Computed values

PET-OMat-S (machine-learned potential) run on Zr2AuAg (Pmmm) (remark: doubtful: it relaxed to a cell whose proportions differ from the given one's by over 8%) finished: enthalpy of formation = -0.27 eV/atom
rVV10 run on delta-GaSe finished: lowest ω_opt(Γ) (< 0 if imaginary) = 12.18 1/cm
HISS run on Pb5S2Se2Te (No. 160) finished: calculated direct gap Eg,dir = 0.954 eV, directionally averaged hole effective mass (harmonic mean) = 0.142 mₑ
DFT-PBEsol run on ordered In0.25Al0.75N (No. 156), at p = 16 GPa finished: calculated band gap Eg = 1.51 eV
DFT (r2SCAN) run on RbTlO (No. 160) finished: calculated direct gap Eg,dir = 1.924 eV
hybrid DFT (HSE06) run on SrRu2Si2 (No. 139) finished: volume = 18.2 Å³ per atom
WC run on alpha-Si3N4 (No. 159), applied [0001]–[11-20] shear of +6.75% finished: calculated direct gap Eg,dir = 4.440 eV [experiment: unstrained Si3N4 (P31c): optical gap 5.6 eV (powder, diffuse reflectance edge)]
DFT-PBEsol run on Na2ZnGeSeS3 (Cm), on the lattice of Na2ZnSnSeS3 (remark: doubtful) finished: average high-frequency dielectric constant = 4.907, static refractive index n(0) averaged over directions = 2.215
hybrid DFT (HSE06) run on Zr3AlC (No. 221) finished: bulk modulus B = 147 GPa
BLYP run on HfSeH2 (No. 160) finished: elastic Debye temperature θD = 377.9 K
PET-OMat-S (machine-learned potential) run on B2NP (P-4m2), +1% biaxial strain in the (001) plane finished: volume = 8.9 Å³ per atom
DFT (r2SCAN) run on BaSrLaRuO6 (R3) (remark: not the ground state) finished: volume = 15.3 Å³ per atom
rVV10 run on Zr3S3Se2Te (No. 146) finished: average electron effective mass = 0.63 mₑ
DFT (r2SCAN) run on K2AgRhF6 (No. 225) finished: volume = 15.9 Å³ per atom
DFT (r2SCAN) run on Ti4PdHg (No. 123) finished: ρ = 8.104 g/cm^3, nearest-neighbor distance averaged over all atoms = 2.788 Å, a = 3.102 Å, c = 10.62 Å, Ti-site bond distance averaged over the first neighbor shell = 2.976 Å
hybrid DFT (HSE06) run on TiRhCoZn (F-43m), at 20 GPa (remark: without LO-TO splitting) finished: top zone-centre optical mode = 300 1/cm
TPSS run on Sc3SiC (No. 221) finished: DOS within ~0.4 eV of EF = 0.437 states/eV per atom
DFT-PBEsol run on Sc2Rh6B (No. 225) finished: bulk modulus B = 221 GPa
DFT (LDA) run on BiAsSe3 (No. 160), at p = 3 GPa (remark: without LO-TO splitting) finished: top zone-centre optical mode = 224 1/cm
TPSS run on RbAsS2 (No. 9) finished: average electron effective mass = 1.54 mₑ
GAM run on In4NSb3 (Pmm2) finished: enthalpy of formation = 0.21 eV/atom
DFT-PBEsol run on YLuO3 (No. 62), +1.5% (001) biaxial strain finished: volume = 13.5 Å³ per atom
DFT (r2SCAN) run on IrCu2Al4 (No. 65) finished: elastic Debye temperature θD = 502.2 K
DFT-PBEsol run on Li4AgCl5 (R-3m) (remark: without LO-TO splitting) finished: top zone-centre optical mode = 394 1/cm
HISS run on ReIn (No. 191) (remark: without LO-TO splitting) finished: top zone-centre optical mode = 261 1/cm
r2SCAN+D3(BJ) run on LaYO2BrI (No. 44) finished: enthalpy of formation = -3.28 eV/atom
DFT-PBEsol run on CuSn5 (Cmmm), on the lattice of AgSn5 (remark: without LO-TO splitting) finished: top zone-centre optical mode = 112 1/cm
DFT-PBEsol run on In3PSb2 (No. 119) finished: volume = 31.3 Å³ per atom
DFT-PBEsol run on BaMgAsBr (P4/nmm), +2% biaxial strain in the (110) plane finished: volume = 29.2 Å³ per atom
DFT-PBEsol run on ReMoB2 (No. 38) finished: DOS within ~0.2 eV of EF = 0.444 states/eV per atom, average electron speed at the Fermi level = 6.135 10⁵ m/s, Hill shear modulus = 168.1 GPa, E_VRH = 434.4 GPa, Hill-averaged Poisson ratio = 0.292, longitudinal wave speed cL in a polycrystal = 6.747 km/s
DFT-PBEsol run on PbGeO4 (No. 30) (remark: without LO-TO splitting) finished: top zone-centre optical mode = 690 1/cm
PBEsol+SOC run on NbMoSe3Te (No. 156) finished: DOS within ~0.2 eV of EF = 0.508 states/eV per atom